Simulation summary

| Crystal | Symmetry | System | Method | Remark | Result | experimental value |
|---|---|---|---|---|---|---|
| La₅O₉Y | R3 | point defect P(O) (site 2 of 5), substitution level 1/18 | PBE | - | total magnetic moment per cell 1 μ_B; maximum spin magnetic moment on a single atom 0.289 μ_B | - |
| CaHfPt₂ | Amm2 | - | LDA | - | ΔHf -0.88 eV atom⁻¹ | - |
| Li₂NbO₆Ta | R3 | - | AM05 | doubtful: it includes the strain energy of another functional's geometry | formation energy referenced to the R3c phases of LiNbO₃ and LiTaO₃ 1.893 meV/atom | - |
| rock-salt KCl | Fm-3m | - | LDA | - | average volume per atom 28.3 Å^3/atom | volume = 31.08 Å³/atom (298 K, diffraction) |